Computed values

formula  symmetry  system  theory  remark  volume [Å³/atom]  experiment
aluminum nitride (AlN)  #216  under uniaxial strain of -0.75% in the [111] direction  LDA  -  10.2  unstrained AlN (P63mc): volume = 10.43 Å³/atom (diffraction)
Mg$_{2}$Hf$_{2}$GeO$_{8}$  #5  -  mBEEF  -  11.8  -
ZrTiPt$_{2}$Si$_{2}$  #115  (100) plane strained biaxially by -0.8%  MS1  -  17.6  -
In$_{5}$AlP$_{4}$As$_{2}$  #156  -  PET-MAD-S 1.6 (machine-learned potential)  -  25.7  -
ZrNbSe$_{4}$  #119  under uniaxial strain of -0.5% in the [001] direction  GGA-PBEsol  -  22.6  -
AlGa3PAs2Sb  P1  -  r²SCAN  -  23.6  -
TlSbF4  C2  -2% biaxial strain in the (001) plane  GGA-PBEsol  doubtful: it relaxed to a cell whose proportions differ from the given one's by over 8%  19.1  unstrained TlSbF4 (P21/c): volume = 18.04 Å³/atom (diffraction)
Cs$_{2}$HgGeSe$_{4}$  #121  -  HSE  -  33.7  -
Ca$_{4}$ZnCdAs$_{4}$  #8  -  SevenNet-0 (machine-learned potential)  -  25.2  -
K2HfCl2I4  C2/m  -2.4% uniaxial strain along [001]  SevenNet-0 (machine-learned potential)  -  39.5  -
Sc$_{2}$In$_{2}$S  #166  -  SevenNet-l3i5 (machine-learned potential)  -  22.3  -
AlB2-type VB2  P6/mmm  -  r2SCAN+rVV10  -  7.7  volume = 7.82 Å³/atom (diffraction)